| formula | space group | case | functional | volume [Å3/atom] | lab value |
|---|---|---|---|---|---|
| AlIrMoW | F-43m | - | DFT-PBEsol | 14.7 | - |
| CdSSe5Zn5 | Cm | - | DFT-PBEsol | 22.7 | - |
| BaAg2Sn2 | I4/mmm | -1.5% biaxial strain in the (100) plane | DFT-r2SCAN | 26.5 | unstrained BaAg2Sn2 (I4/mmm): volume 26.26 Å³/atom (diffraction) |
| Na2O | Fm-3m | - | PET-OMAD-S (machine-learned potential) | 14.2 | volume 14.25 Å³/atom (diffraction) |